## tetragonal HfO2
PBEsol+SOC results
calculated band gap: 4.53 eV
experiment: HfO2 (amorphous): band gap = 5.7 eV (electron energy loss spectroscopy)

## Al3PAs2 in #9
PBE0@PBE results
calculated band gap: 2.77 eV

## TiWCo2 in P4/mmm
DFT (PBE) results
calculated band gap: 0.00 eV

## ordered Ga0.625Al0.375Te in #156
PBE0@PBE results
calculated band gap: 1.46 eV

## In4Al2N3As3 in #8
DFT-LDA results
calculated band gap: 0.00 eV

## ordered Mg0.25Zn0.75O in #160, uniaxial [1-100] strain of +3%
PBE+D4 results
calculated band gap: 1.01 eV
experiment: Mg0.25Zn0.75O (alloy, P63mc): band gap = 3.83 eV (film, optical absorption)

## ordered W0.5Mo0.5Te2 in #187, biaxial ε∥ = +1.5%, (0001) plane
HSE06@PBE results
calculated band gap: 1.05 eV

## LiGaIr4O8 in #216, using the LiInIr4O8 cell parameters
DFT (PBE) results
calculated band gap: 0.00 eV